Task: estimate the rVV10 result for molybdenum diselenide (MoSe$_{2}$) (space group C2/m) (+2.25% biaxial strain in the (100) plane, other dimensions held).
Answer: calculated band gap E$_{g}$ 0.0 eV
Experiment gives unstrained MoSe2 (2H, P63/mmc) a band gap of 1.1 eV (indirect).

Q: What does HSE06+D3 give for rhombohedral Sb2Te3 (space group R-3m)?
A: The calculated band gap E$_{g}$ is 0.4 eV.
Experiment gives it a band gap of 0.28 eV.

Q: What does rev-vdW-DF2 give for α-germanium monoselenide (space group Pnma) (+1.5% uniaxial strain along [010])?
A: The calculated band gap E$_{g}$ is 0.6 eV.
As measured, unstrained GeSe (orthorhombic, Pnma) has a band gap of 1.16 eV.

Task: estimate the BEEF-vdW result for CoFe$_{5}$Ga$_{2}$ (space group Pbam).
Answer: calculated band gap E$_{g}$ 0.0 eV

Q: What does HISS give for CuGa2Te4 (space group C2)?
A: The calculated band gap E$_{g}$ is 0.0 eV.

Q: What does DFT-r2SCAN give for FeMgPd$_{6}$ (space group P4/mmm) (-1% biaxial strain in the (001) plane)?
A: The calculated band gap E$_{g}$ is 0.0 eV.

Q: What does HSE06+D3(BJ) give for HInO (space group P-1)?
A: The calculated band gap E$_{g}$ is 1.1 eV.

Task: estimate the DFT (LDA) result for AgGa$_{4}$Ni (space group P4/mmm) (-3% uniaxial strain along [001]).
Answer: calculated band gap E$_{g}$ 0.0 eV

Task: estimate the WC result for AlMg$_{2}$Zn (space group P4mm).
Answer: calculated band gap E$_{g}$ 0.0 eV

Q: What does GW (G₀W₀@r2SCAN) give for C$_{14}$H$_{20}$CuF$_{12}$N$_{2}$O$_{2}$ (space group P2/c) (at 1.5 GPa)?
A: The calculated band gap E$_{g}$ is 5.1 eV.

Q: What does DFT-HSE06 give for HgPbSe$_{2}$ (space group P-4m2) (on the lattice of CdHgSe2)?
A: The calculated band gap E$_{g}$ is 1.0 eV.

Task: estimate the DFT (LDA) result for AgScSrTe$_{3}$ (space group C2/m) (remark: doubtful: the gap is so narrow that the bands may be crossed or inverted).
Answer: calculated band gap E$_{g}$ 0.1 eV